1. AgAlAuY (space group #216), at the lattice parameters of YAuAgIn: WC density of states within about 0.2 eV of the Fermi energy 0.411 states/eV per atom, average electron speed at the Fermi level 6.825 10⁵ m/s
2. RuW<sub>4</sub> (space group #139): DFT-LDA density of states within about 0.2 eV of the Fermi energy 1.140 states/eV per atom
3. FeMn<sub>3</sub>Rh<sub>2</sub> (space group #123): OFR2 density of states within about 0.2 eV of the Fermi energy 0.672 states/eV per atom, near-E<sub>F</sub> spin polarization 80.99 %, highest spin magnetic moment among all atomic sites 3.473 μ_B
4. Cu<sub>8</sub>Ir (space group #139): HSE06 hybrid DFT density of states within about 0.2 eV of the Fermi energy 0.284 states/eV per atom
5. C<sub>2</sub>LaRu (space group #38): BEEF-vdW density of states within about 0.2 eV of the Fermi energy 0.431 states/eV per atom, average electron speed at the Fermi level 3.654 10⁵ m/s, Drude plasma energy ħω_p averaged over directions 3.492 eV, direction-averaged ρλ 17.34 10⁻¹⁶ Ω m²
6. Au<sub>4</sub>InLu (space group #65): HSE03 density of states within about 0.2 eV of the Fermi energy 0.282 states/eV per atom
7. La2Ag4ZnIn3 (space group Amm2), +6.75% shear strain between [100] and [010]: r2SCAN+SOC density of states within about 0.2 eV of the Fermi energy 0.610 states/eV per atom, E<sub>strained</sub> − E<sub>unstrained</sub> 10.34 meV/atom, shear stress τ 1.874 GPa
8. HfAuCuZn (space group F-43m): DFT-LDA density of states within about 0.2 eV of the Fermi energy 0.330 states/eV per atom, average electron speed at the Fermi level 6.060 10⁵ m/s
9. InPd<sub>2</sub>Zn (space group #225): r2SCAN+SOC density of states within about 0.2 eV of the Fermi energy 0.350 states/eV per atom
10. Cu<sub>2</sub>LaZn<sub>2</sub> (space group #139), biaxially strained by +2% in the (110) plane: GGA-PBEsol density of states within about 0.2 eV of the Fermi energy 0.626 states/eV per atom, E<sub>strained</sub> − E<sub>unstrained</sub> 1.985 meV/atom, average in-plane stress (tensile positive) 0.914 GPa
11. C<sub>2</sub>HfNb (space group #166), biaxially strained by +2% in the (11-20) plane: MGGAC (remark: doubtful: the average over energy may be far from the value at the Fermi level itself, and can even change the other way) density of states within about 0.2 eV of the Fermi energy 0.312 states/eV per atom
12. B<sub>6</sub>Nb<sub>2</sub>Ta (space group #166): GGA-PBEsol density of states within about 0.2 eV of the Fermi energy 0.339 states/eV per atom, Hill-averaged shear modulus G<sub>H</sub> 217.8 GPa, E<sub>Hill</sub> 528.7 GPa, C11 624.4 GPa, C12 127.5 GPa, C13 201.3 GPa
13. body-centered tetragonal indium metal, uniaxial strain ε = +0.8% along [110]: r2SCAN+SOC density of states within about 0.2 eV of the Fermi energy 0.402 states/eV per atom, average electron speed at the Fermi level 16.37 10⁵ m/s, Drude plasma energy ħω_p averaged over directions 10.48 eV, direction-averaged ρλ 7.624 10⁻¹⁶ Ω m²; vs measured: unstrained In (I4/mmm): plasma energy 10.9 eV (unrestricted Drude plus two-Lorentz fit)
14. CuInPdTi (space group #216): GGA-PBEsol density of states within about 0.2 eV of the Fermi energy 0.505 states/eV per atom, average electron speed at the Fermi level 3.331 10⁵ m/s, Hill-averaged shear modulus G<sub>H</sub> 36.31 GPa, E<sub>Hill</sub> 100.8 GPa, C11 162.6 GPa, C12 143.9 GPa
15. CaNiPdSi<sub>2</sub> (space group #119): MS-B86bl density of states within about 0.2 eV of the Fermi energy 0.543 states/eV per atom
16. AlGa<sub>6</sub>La (space group #123): r2SCAN meta-GGA (remark: doubtful: the k-mesh, or the interpolation on it, may be too coarse) density of states within about 0.2 eV of the Fermi energy 0.358 states/eV per atom
17. RhIr (space group P-3m1): HSE06 hybrid DFT density of states within about 0.2 eV of the Fermi energy 1.148 states/eV per atom, average electron speed at the Fermi level 5.065 10⁵ m/s
18. MgPbSSe (space group #123), at the lattice parameters of MgCdSSe: revTPSS density of states within about 0.2 eV of the Fermi energy 0.028 states/eV per atom
19. In<sub>4</sub>Sb<sub>3</sub>Se (space group #25): GGA-PBEsol density of states within about 0.2 eV of the Fermi energy 0.455 states/eV per atom, Hill-averaged shear modulus G<sub>H</sub> 11.87 GPa, E<sub>Hill</sub> 33.22 GPa, polycrystalline Poisson's ratio ν (Hill average) 0.400, polycrystalline longitudinal elastic wave velocity v<sub>l</sub> 3.194 km s⁻¹, v<sub>t</sub> (polycrystal) 1.307 km s⁻¹
20. inverse perovskite InNSc<sub>3</sub>: HSE06 hybrid DFT density of states within about 0.2 eV of the Fermi energy 0.402 states/eV per atom
21. L12 Co<sub>3</sub>Pt: WC density of states within about 0.2 eV of the Fermi energy 1.223 states/eV per atom, average electron speed at the Fermi level 3.226 10⁵ m/s, near-E<sub>F</sub> spin polarization -68.94 %, highest spin magnetic moment among all atomic sites 1.808 μ_B
22. BaAsF (space group Cmcm), +2% biaxial strain in the (001) plane: rev-vdW-DF2 (remark: doubtful) density of states within about 0.2 eV of the Fermi energy 0.182 states/eV per atom
23. Al<sub>3</sub>Co<sub>4</sub>Ge (space group #123): HISS (remark: doubtful: the cells may be in different spin or electronic states, so their differences needn't come from the stated change) density of states within about 0.2 eV of the Fermi energy 0.289 states/eV per atom, near-E<sub>F</sub> spin polarization -18.28 %, highest spin magnetic moment among all atomic sites 1.041 μ_B
24. Ca<sub>2</sub>Cu<sub>2</sub>In (space group #71): HSE12s density of states within about 0.2 eV of the Fermi energy 0.335 states/eV per atom